* Co2NiSi6 (I4/mmm), (100) surface, 5.6 Å film: PBEsol calculated energy band gap 0.00 eV
* silicon(IV) oxide (Pna21, No. 33), (010) face, 10.6 Å slab: PBE calculated energy band gap 3.76 eV; vs measured: bulk SiO2 (phase not stated): band gap 9.2 eV
* CsF6GeRb (F-43m, No. 216), (110) face, 9.5 Å slab: HSE06@PBE calculated energy band gap 8.11 eV
* Co2Ir (Immm, No. 71), (100) face, 5.1 Å slab: revPBE (remark: doubtful) calculated energy band gap 0.00 eV
* C3Pb3Si2 (P3m1, No. 156), sheet, 1 layer thick: r²SCAN calculated energy band gap 0.00 eV
* B2 thorium monophosphide: LDA calculated energy band gap 0.00 eV; vs measured: ThP (rocksalt, Fm-3m): band gap 0 eV (metallic, no gap)
* α-tin(II) selenide: HSE06@PBE (remark: doubtful: the step to a band edge, which was taken from another method's bands, may not hold here) calculated energy band gap 1.07 eV; vs measured: band gap 0.9 eV (orthorhombic GeS type)
* trisodium antimonate (P2/c, No. 13): HSE06@PBE calculated energy band gap 4.01 eV
* HfO2 (P42/nmc): PBE0@PBE calculated energy band gap 7.07 eV; vs measured: HfO2 (phase not stated): band gap 5.65 eV (300 K)
* AlAs2Ga2Sb (I-4m2, No. 119): HSE06@PBE calculated energy band gap 0.96 eV
* BiMnSbTe4 (R3m, No. 160), sheet, 1 layer thick: r²SCAN+rVV10 calculated energy band gap 0.77 eV
* Cs3HBr2 (P-6m2), (11-20) surface, 4.9 Å film: HSE06@PBE calculated energy band gap 3.57 eV
* CuI (P3m1), sheet, 1 layer: HSE06 calculated energy band gap 3.31 eV; vs measured: bulk CuI (γ, F-43m): band gap 3.1 eV (direct)
* GeBiInTe4 (R3m), sheet, 1 layer: PBE+rVV10L calculated energy band gap 0.43 eV
* GeSi2 (C2/m): PBE calculated energy band gap 0.57 eV
* CsCl-type cerium monotelluride, (110) face, 10.6 Å slab: r²SCAN+D3(BJ) calculated energy band gap 0.00 eV
* As3GaIn2 (F222, No. 22): LDA calculated energy band gap 0.00 eV
* InGaAlP3 (P3m1): PBE0@PBE calculated energy band gap 2.46 eV
* ordered Hf0.5Zr0.5C (P4/mmm, No. 123): SCAN calculated energy band gap 0.00 eV
* AsLiMg (P4/nmm, No. 129): HSE06 calculated energy band gap 0.00 eV
* N3Nb2Ta (Amm2, No. 38), (010) face, 5.9 Å slab: rev-vdW-DF2 calculated energy band gap 0.00 eV
* GeSiW (I4mm, No. 107): WC calculated energy band gap 0.00 eV
* CrB-type calcium monosilicide, (001) face, 3.9 Å slab: PBE calculated energy band gap 0.00 eV
* CsSnI2Br perovskite (P4/mmm): rSCAN calculated energy band gap 0.49 eV; vs measured: CsSnI2Br (phase not stated): optical gap 1.37 eV (Tauc plot)